* CaAsN (space group No. 11): hybrid DFT (HSE06) computed E$_{g}$ 0.00 eV
* SrO$_{2}$ (space group No. 33), lattice parameters set to CaO$_{2}$ values: hybrid DFT (HSE06) computed E$_{g}$ 5.66 eV
* Ba₂IrZnO₆ (space group #225), P = 12 GPa: DFT (LDA) (remark: not the ground state; doubtful) cell volume per atom 11.9 A^3/atom
* K$_{3}$BAs$_{2}$ (space group No. 15): DFT-PBEsol computed E$_{g}$ 1.38 eV
* ordered Zr$_{0.5}$Ti$_{0.5}$Se$_{1.5}$Te$_{0.5}$ (space group No. 156): DFT (LDA) heat of formation -1.14 eV/atom
* Sr$_{4}$In$_{6}$O$_{12}$Te (space group No. 217): MACE-MPA-0 (machine-learned potential) (remark: without LO-TO splitting) highest Γ-point phonon frequency 611 cm-1
* CrP$_{4}$ (space group No. 71): DFT-PBEsol DOS within ~0.4 eV of E$_{F}$ 0.510 states/eV per atom, spin polarization ratio near the Fermi energy 3.14 %, highest zone-center phonon frequency of the computed cell 397.9 cm-1, maximum site-projected spin moment 1.586 μB
* coesite (SiO$_{2}$): DFT-PBEsol computed minimum direct band gap 5.774 eV [experiment: SiO2 (P42/mnm): optical gap 8.75 eV (single crystal, 290 K, optical absorption threshold)]